When beta-Ta in P42/mnm (ε_biax = +1% in the (001) plane) is calculated with PBE, the strain normal to the (001) plane is -0.946 %. When Ti2Co3Al3 in P-4m2 (-0.75% biaxial strain in the (001) plane) is calculated with PET-OMat-S (machine-learned potential), the energy relative to the unstrained cell is 0.897 meV/atom and the mean in-plane stress, positive in tension is -1.464 GPa. When Sc2Ge2Te5 in P-3m1 is calculated with GLLB-SC, the mean electron mass is 0.49 m_e. We ran PBE on MoOs2Al in Fm-3m and found that its elastic constant C44 is 140.8 GPa, its Poisson's ratio (Hill average) is 0.319, its longitudinal speed of sound in a polycrystal is 5.500 km/s, its transverse speed of sound in a polycrystal is 2.838 km/s and its elastic Debye temperature is 388.4 K. Experimentally, unstrained MnGa4 (cubic PtHg4 type, Im-3m) has an ordered moment of 0.8 μB (for Mn, 1.5 K, neutron powder diffraction). We ran PBEsol on MnGa4 in Im-3m (ε_biax = +1.2% in the (001) plane) and found that its largest spin moment on one atom is 1.102 μB, its energy relative to the unstrained cell is 2.909 meV/atom and its mean in-plane stress, positive in tension is 2.288 GPa. When KAs4O6I in P6/mmm is calculated with PBEsol, the theoretical band gap is 2.3 eV. When MoC (hexagonal) is measured, the density is 8.8 g/cm³ (theoretical density, approximate). We ran PBEsol on MoC in P63mc and found that its density is 7.659 g/cm³, its mean distance to the nearest neighbour is 2.041 Å, its lattice constant a is 3.529 Å, its lattice constant c is 8.681 Å and its mean distance from the Mo site to its 4 nearest neighbours is 2.058 Å. Measurements on GeTe (R3m) find a hole mass of 0.3 m_e (2e+20 carriers per cm³, density-of-states). We ran PBEsol on alpha-GeTe in R3m and found that its hole mass (harmonic mean over directions) is 0.138 m_e. Measurements on GaPO4 (P3121) find a band gap of 7.1 eV. When GaPO4 in I-4 is calculated with PW91, the theoretical smallest direct gap is 4.796 eV. We ran PET-MAD-S 1.6 (machine-learned potential) on Ta8CN7 in Pm and found that its volume is 13 Å³/atom. We ran r2SCAN on AgCo2Sn in Pmm2 (remark: doubtful) and found that its volume is 15 Å³/atom. We ran r2SCAN on Ti5Nb in Pmm2 and found that its density of states within about 0.2 eV of the Fermi level is 1.097 states/eV per atom. We ran PBEsol on MgScTe2I in I-4m2 (remark: without LO-TO splitting) and found that its top optical phonon is 279 cm-1. When Ge3SiO8 in C2/m (-0.8% uniaxial strain along [100]) is calculated with PBEsol, the longest distance from Si to its first shell of neighbours is 1.830 Å and the mean transverse strain is 0.255 %. We ran PBE on AgInCuSn in Pm (at p = 1 GPa) and found that its volume is 21 Å³/atom. When rutile-type ZrO2 (ε_biax = +3.6% in the (001) plane) is calculated with PBEsol, the energy relative to the unstrained cell is 31.84 meV/atom and the mean in-plane stress, positive in tension is 10.86 GPa. We ran PBEsol on GaTaO4 in P2/c (lattice fixed to that of InTaO4) and found that its mean distance to the nearest neighbour is 1.991 Å and its mean distance from the Ga site to its 6 nearest neighbours is 2.103 Å. As measured, NdNiO3 (Pnma) has a volume of 11.03 Å³/atom (diffraction). When NdNiO3 in Pm-3m is calculated with SevenNet-0 (machine-learned potential), the volume is 11 Å³/atom. We ran HSEsol on GaAl2B3As6 in P3m1 and found that its theoretical band gap is 0.9 eV. We ran SevenNet-0 (machine-learned potential) on AgBiTa4O12 in P-1 and found that its lowest optical phonon at the zone centre (negative if imaginary) is 46.30 cm⁻¹. We ran SevenNet-0 (machine-learned potential) on AuMgPt4 in P-6 and found that its volume is 16 Å³/atom. We ran PBE on Nb2W3 in Fmmm (ε_biax = +3% in the (001) plane) and found that its density of states within about 0.2 eV of the Fermi level is 0.551 states/eV per atom. Measurements on NaBiTi2O6 (alloy, R3c) find a refractive index of 2.321 (film, transmission fringes). When NaBiTi2O6 in R3 (-0.8% uniaxial strain along [0001]) is calculated with PBEsol, the lowest optical phonon at the zone centre (negative if imaginary) is 100.9 cm⁻¹, the mean electronic relative permittivity is 6.740, the long-wavelength refractive index (mean over directions) is 2.596 and the birefringence (extraordinary less ordinary index) is -0.210. We ran r2SCAN on NbCrAlC in P-6m2 and found that its volume is 13 Å³/atom. We ran PET-MAD-S 1.6 (machine-learned potential) on Sc3Al2N5 in R-3m (-0.5% [0001] uniaxial strain) and found that its volume is 10 Å³/atom. When MnFeCo3Ni3 in P-4m2 (+3.6% biaxial strain in the (001) plane, other dimensions held) is calculated with PBEsol (remark: doubtful), the spin polarisation near the Fermi level is -26.49 % and the energy relative to the unstrained cell is 32.85 meV/atom. When BeMg in P-6m2 (at 8 GPa) is calculated with PBE+D3(BJ), the density of states within about 0.2 eV of the Fermi level is 0.216 states/eV per atom. We ran PET-OMat-S (machine-learned potential) on VHfCN in R3m and found that its volume is 11 Å³/atom. We ran PET-OMat-S (machine-learned potential) on AuNiSn2 in P-3m1 and found that its energy of formation is -0.2 eV/atom. We ran PBE on GaInN2 in Cmmm (remark: doubtful: it includes the strain energy of another functional's geometry) and found that its energy of formation is 0.1 eV/atom. We ran PBE on ScNbO4 in P21 (lattice fixed to that of YNbO4) and found that its mean distance to the nearest neighbour is 2.011 Å and its mean distance from the Sc site to its 7 nearest neighbours is 2.263 Å. When β-Si3N4 in P63/m (+4.5% [11-20] uniaxial strain) is calculated with MACE-MPA-0+D3(BJ) (machine-learned potential), the energy relative to the unstrained cell is 21.82 meV/atom and the uniaxial stress, positive in tension is 15.22 GPa.